Crystal  Symmetry  Functional  Remark  Cell volume per atom [Å³ per atom]  experiment
Cd6S3TeSe2  P31m  PET-OMat-S+D3(BJ) (machine-learned potential)  -  27.8  -
Ga2InSc3N6  P3m1, no. 156  DFT (LDA)  -  13.1  -
ZnNaAs  P4/nmm, no. 129  PET-OMat-S (machine-learned potential)  -  21.0  -
Al4BP5  Cm, no. 8  GFN1-xTB (tight binding)  -  19.4  -
ScBC  P63/mmc, no. 194  DFT-PBEsol  -  8.7  -
α-Ti  P63/mmc  EAM (force field)  -  17.7  volume = 17.66 Å³/atom (diffraction)
Sn2Cu2AgAu3  Pm, no. 6  WC  -  17.4  -
AlWAs  I4mm, no. 107  PET-OMat-S (machine-learned potential)  -  15.3  -
Fe2GdGe2  I4/mmm, no. 139  MACE-MPA-0 (machine-learned potential)  doubtful: it relaxed to a cell whose proportions differ from the given one's by over 8%  16.2  -
SiGe3C4  P-43m  MACE-MPA-0+D3(BJ) (machine-learned potential)  -  11.7  -
PtSn4  Ccce  SevenNet-0 (machine-learned potential)  -  24.8  volume = 23.39 Å³/atom (diffraction)
CuAu-ordered Ga2SbAs  P-4m2  SevenNet-0 (machine-learned potential)  -  26.7  -
HgCd4MgSe3S3  Cm, no. 8  DFT-PBEsol  -  26.2  -
W2SnHfO10  Pm, no. 6  DFT-r2SCAN  -  12.8  -
diamond-cubic Ge  -  AM05  -  23.2  volume = 22.63 Å³/atom (298 K, diffraction)
BiLi3  P63/mmc, no. 194  PBE+D3(BJ)  -  19.4  -